Calculated properties

crystal  space group  system  functional  remark  V/N [A^3/atom]  expt.
ThCN  C2/m  -  MACE-MPA-0 (machine-learned potential)  doubtful  17  -
Ba$_{3}$ZrHf$_{2}$O$_{9}$  P4/mmm  -1.5% uniaxial strain along [001]  PET-MAD-S 1.6+D3(BJ) (machine-learned potential)  -  14  -
InAl$_{2}$P$_{3}$  P3m1  -  DFT (PBEsol)  -  22  -
ZrTiNbN$_{3}$  P3m1  -  DFT (PBEsol)  -  10  -
La2V2O9  C2/m  -  DFT (PBEsol)  -  13  -
Hf3ZrO8  P-42m  -  DFT (PBE)  -  11  -
CoNiAl$_{2}$  P4/mmm  -  EAM (force field)  -  13  -
CdZnO$_{2}$  Cm  -2% biaxial strain in the (001) plane  DFT (PBEsol)  -  14  -
double perovskite MgLa$_{2}$TiO$_{6}$  -  -0.8% uniaxial strain along [100]  CHGNet 0.3.0 (machine-learned potential)  -  12  unstrained MgLa2TiO6 (P21/c): volume = 12.10 Å³/atom (diffraction)
PbHfO3  Pbam  -0.5% uniaxial strain along [010]  CHGNet 0.3.0 (machine-learned potential)  -  14  unstrained PbHfO3 (Pbam): volume = 14.10 Å³/atom (100 K, diffraction)
Cd$_{4}$HgS$_{5}$  Imm2  +3% biaxial strain in the (001) plane  DFT (PBEsol)  -  25  -
cubic NbC  -  -  DFT (PBE)  -  11  volume = 11.16 Å³/atom (diffraction)
Mg$_{2}$Cd$_{4}$ZnS$_{7}$  R-3m  +2% biaxial strain in the (0001) plane  DFT (PBE)  -  20  -
IrPtO$_{4}$  P-3m1  +0.8% biaxial strain in the (0001) plane  PBE+D3(BJ)  -  12  -
TaNbTiN$_{3}$  P-6m2  -1% uniaxial strain along [11-20]  PET-OMat-S (machine-learned potential)  -  10  -
gamma-TiH  P4$_{2}$/mmc  at 10 GPa  PET-OMat-S (machine-learned potential)  -  9  -
MnNiZn$_{2}$Te$_{4}$  Pmm2  -2% biaxial strain in the (001) plane  DFT (PBE)  doubtful  28  -
Bi$_{2}$Pd  I4/mmm  -  r²SCAN+rVV10  -  25  volume = 24.46 Å³/atom (diffraction)
3R-NbS$_{2}$  R3m  -  PBE+D3(BJ)  -  18  -
Ge$_{2}$N$_{2}$O  Cmc2$_{1}$  -  DFT (PBEsol)  -  14  volume = 13.68 Å³/atom (diffraction)
CrNbCSi  R3m  -2% biaxial strain in the (0001) plane  PET-OMat-S (machine-learned potential)  -  12  -
Li3Ti8O16  P-4m2  -  DFT (PBEsol)  -  11  -
fluorite SiO$_{2}$  -  -  rSCAN  -  8  SiO2 (P3221): volume = 12.55 Å³/atom (diffraction)
LuPtSn  P-62m  -  DFT (PBE)  -  21  -